First-principles data

G0W0 from r2SCAN (with r2SCAN's spin-orbit coupling added) run on Sr₃(BO₃)₂ (R-3c, No. 167) finished: calculated smallest direct gap from G0W0 with spin-orbit coupling = 7.41 eV, calculated E_g,dir − E_g (G0W0+SOC) = 0.02 eV
the RPA on formation and cohesion (on r2SCAN's orbitals) run on orthorhombic CaZrO₃ (Pnma, No. 62) finished: RPA atomization energy per atom = 6.54 eV per atom
r2SCAN+rVV10 run on Rb2SnI6 (Fm-3m) finished: average volume per atom = 42.3 A^3/atom; vs experiment: volume 43.36 Å³/atom (diffraction)
DFT-r2SCAN run on Ba₂CuIrO₆ (I4/m, No. 87) finished: shear modulus of elasticity = 54 GPa, Young's modulus (Y) = 141 GPa
DFT-HSE06 run on GaSiO3 (P1) finished: calculated smallest direct gap = 5.97 eV, calculated fundamental gap including spin–orbit effects = 5.19 eV
DD-r2SCANH with spin-orbit coupling run on SrInF5 (C2/c) finished: lowest direct band-to-band transition energy minus band gap in DD-r2SCANH = 0.00 eV
DFT-r2SCAN run on Mn₅Co₃ (Cmmm, No. 65), transition: Curie finished: energy cost of spin disorder = 263 meV per spin, local magnetic moment size in the magnetically disordered state relative to the ordered state = 100 %, pressure change ΔP induced by magnetic disorder = 4.2 GPa
r2SCAN+DMFT at 600 K with a fixed double counting run on TiVTc₂ (Fm-3m, No. 225), double counting: fixed, bands: r2scan, kelvin: 600 finished: magnetic-ion PDOS normalized to the total DOS at the poorer DMFT gap edge (0 when the gap is absent or determined by a wide band) = 0.00 %